r2SCAN run on Mn4CuZnGa2 in R-3m finished: bulk modulus K = 91 GPa
r²SCAN+rVV10 run on 2H-NbS2 finished: bulk modulus K = 51 GPa [experiment: NbS2 (3-layer polytype, R3m): bulk modulus 57 GPa (powder X-ray diffraction in a diamond anvil cell to 14 GPa)]
r2SCAN run on SrMn2Co2Al2Si2 in P4mm finished: bulk modulus K = 84 GPa
r2SCAN run on NdFe10Si2 in Immm finished: bulk modulus K = 133 GPa
r2SCAN run on Re2Si in Cmcm finished: bulk modulus K = 332 GPa
r2SCAN run on Na2BeO2 in Ibam finished: bulk modulus K = 83 GPa
PBEsol run on VFe in I4/mcm finished: bulk modulus K = 225 GPa [experiment: VFe (Pm-3m): bulk modulus 176 GPa (ultrasonic pulse-echo)]
r²SCAN+U run on Ba5Ti8ReO23 in P1 finished: bulk modulus K = 136 GPa
r2SCAN run on TiMnGe in P-62m finished: bulk modulus K = 114 GPa
r²SCAN+rVV10 run on TlBiSe2 in Fd-3m finished: bulk modulus K = 46 GPa [experiment: TlBiSe2 (R-3m): bulk modulus 35.1 GPa (powder, equation of state under pressure)]
r2SCAN run on LaCo2 in I4_1/amd finished: bulk modulus K = 85 GPa
r2SCAN run on L12 TiPd3 finished: bulk modulus K = 199 GPa
r2SCAN run on YIrW3O12 in R-3 finished: bulk modulus K = 45 GPa
r2SCAN run on FePd7Be8 in Pm-3m finished: bulk modulus K = 190 GPa
r2SCAN run on CsICl2 in R-3m finished: bulk modulus K = 12 GPa
r2SCAN run on V5B2As in I4/mcm finished: bulk modulus K = 237 GPa